* hcp metallic silver: r2SCAN DOS near EF (about ±0.2 eV) 0.265 states/eV per atom
* CdH2O2 (P-3m1): PBE+D3(BJ) incompressibility 48 GPa [experiment: bulk modulus = 37.6 GPa (powder, 300 K, X-ray diffraction in a diamond anvil cell)]
* Mg2Sb2Sr (P-3m1), -1% biaxial strain in the (0001) plane: PBEsol lattice parameter along the a axis 4.655 angstrom, unit-cell edge length c 7.809 angstrom, D_calc 4.303 g/cm^3, mean distance to the closest neighbouring atom 2.943 angstrom, minimum first-shell distance around Sr 3.342 angstrom, maximum distance from Sr to its first-shell neighbors 3.342 angstrom [experiment: unstrained Mg2Sb2Sr (Al2CaSi2 type, P-3m1): density = 4.2 g/cm³ (X-ray density); unstrained Mg2Sb2Sr (P-3m1): a = 4.701, c = 7.822 Å (polycrystal, powder X-ray diffraction)]
* B3 beryllium monosulfide, +0.5% uniaxial strain along [110]: GW (G0W0 from LDA) theoretical E_gap 4.59 eV [experiment: unstrained BeS (F-43m): band gap = 5.5 eV]